First-principles data

When Ca2 Ga4 Na1 (Immm, No. 71) (-0.75% biaxial strain in the (100) plane) is calculated with MACE-MPA-0 (machine-learned potential) (remark: doubtful: it relaxed to a cell whose proportions differ from the given one's by over 8%), the mean atomic volume is 23.5 Å³ per atom.
When Pt2Mo-type VNi2 (Immm) is calculated with LDA, the mean atomic volume is 10.6 Å³ per atom. As measured, VNi2 (Immm) has a volume of 11.57 Å³/atom (diffraction).
When Cr1 Ta3 Zr2 (R-3m, No. 166) (+2.4% uniaxial strain along [1-100]) is calculated with r2SCAN, the mean atomic volume is 19.1 Å³ per atom.
When Ga2 Mg3 Pd4 (P-3m1, No. 164) (+2.4% biaxial strain in the (0001) plane) is calculated with r2SCAN (remark: doubtful), the strain energy is 12.23 meV atom⁻¹.
When O1 Se1 Zn2 (P-4m2, No. 115) is calculated with HSE06, the mean atomic volume is 16.6 Å³ per atom.
When Co3 Cu3 Pt1 (Imm2, No. 44) is calculated with PET-OMat-S (machine-learned potential), the E_f is 0.08 eV atom⁻¹.
When Ge1 Mg1 Te2 (P4/mmm, No. 123) is calculated with PET-MAD-S 1.6 (machine-learned potential), the E_f is -0.50 eV atom⁻¹.
We ran r²SCAN+D4 on C6H14N2O10 (P-1) and found that its calculated lowest direct bandgap is 3.006 eV.
We ran rVV10 on GaSeS (P-1) (remark: without LO-TO splitting) and found that its ω_max(Γ) is 381 1/cm.
When Li1 S3 Ta1 (Pnma, No. 62) (+2% biaxial strain in the (010) plane) is calculated with PBEsol, the average electron effective mass is 0.58 m₀.
When F1 N1 Si2 Zn6 (Fm-3m, No. 225) is calculated with r2SCAN, the density is 5.494 g/cm³, the average nearest-neighbor distance is 2.226 Å, the cell length a is 8.349 Å and the average of the 2 shortest interatomic distances from the Zn site is 2.087 Å.
When Ca5 Pt4 (C2/m, No. 12) (+0.75% biaxial strain in the (001) plane) is calculated with PBEsol, the mean atomic volume is 23.5 Å³ per atom.
When Ni3 Pd1 Sn3 (Cm, No. 8) is calculated with MACE-MPA-0 (machine-learned potential), the bulk modulus K is 102 GPa.
When Au4Ge (P4/nbm) is calculated with PBEsol+SOC, the E_f is 0.06 eV atom⁻¹.
When SrPtTl6 (P4/mmm) is calculated with PBEsol, the N(E) within ~0.2 eV of EF is 0.371 states/eV per atom.
When S4 Se2 Sn1 V2 (P3m1, No. 156) is calculated with HSE06, the maximum spin magnetic moment on a single atom is 1.253 μB.
We ran r2SCAN on Fe7 Mn1 (Fm-3m, No. 225) and found that its spin polarisation near the Fermi level is -62.96 % and its maximum spin magnetic moment on a single atom is 3.567 μB.
We ran HSE06 on Au1 Cd1 K1 Se2 (P2/c, No. 13) and found that its calculated lowest direct bandgap is 3.037 eV.
We ran GAM on C2 Cr1 N2 Nb3 (P3m1, No. 156) and found that its mean atomic volume is 10.4 Å³ per atom.
We ran PBEsol+SOC on Ag1 Fe2 Sb1 Te4 (I-42m, No. 121) (remark: not the ground state) and found that its net magnetization is 0.79 μ_B/atom.
We ran PBEsol on Li3CeSb2 (P-3m1) (+2.4% shear strain between [11-20] and [1-100]) and found that its R(589 nm) is 44.25 %, its RI at 589 nm is 3.545, its imaginary part of the refractive index at 589 nm is 2.186, its RI at 193 nm is 0.904 and its imaginary part of the refractive index at 193 nm is 2.259.
We ran SevenNet-0 (machine-learned potential) on Fe1 Ru1 Sn1 Zr1 (F-43m, No. 216) and found that its lowest zone-centre optic mode frequency (negative when imaginary) is 76.84 1/cm.
We ran PBEsol on Er1 Ga4 Ti2 (I4/mmm, No. 139) (remark: doubtful: the run may have ended in a false, metastable or unconverged electronic or spin state) and found that its N(E) within ~0.2 eV of EF is 3.149 states/eV per atom, its spin polarisation near the Fermi level is -73.52 % and its maximum spin magnetic moment on a single atom is 2.481 μB.
We ran PBEsol on Bi2 Eu2 O1 Yb2 (I4/mmm, No. 139) and found that its mean atomic volume is 25.6 Å³ per atom.
When Sb1 Sc2 Se1 (Pmmn, No. 59) is calculated with PBEsol, the E_f is -1.32 eV atom⁻¹.
We ran PBEsol on Al1 In2 N5 Sc2 (R3m, No. 160) and found that its average electron effective mass is 0.40 m₀.
When Cd1 Hg1 S2 (Pna21, No. 33) (-0.75% biaxial strain in the (001) plane) is calculated with r2SCAN, the calculated lowest direct bandgap is 0.707 eV.
We ran r2SCAN on Ag2 Al1 Te4 Zn1 (Fmm2, No. 42) and found that its density is 5.625 g/cm³ and its average nearest-neighbor distance is 2.670 Å.
When Y2CdS4 thiospinel is calculated with r2SCAN, the calculated energy band gap is 1.58 eV.
We ran PBEsol on B4 Cr2 Zr1 (Immm, No. 71) and found that its calculated energy band gap is 0.00 eV.
We ran HSE12 on B6 Mo2 Sc1 (P6/mmm, No. 191) and found that its N(E) within ~0.4 eV of EF is 0.299 states/eV per atom, its Voigt–Reuss–Hill shear modulus is 215.4 GPa, its Hill-averaged Young's modulus is 518.5 GPa, its elastic stiffness constant C11 is 640.2 GPa, its elastic stiffness constant C12 is 111.1 GPa and its elastic stiffness constant C13 is 180.7 GPa.
When Al1 Ga1 N2 (P3m1, No. 156) (-2.4% uniaxial strain along [0001]) is calculated with SCAN, the mean atomic volume is 10.9 Å³ per atom.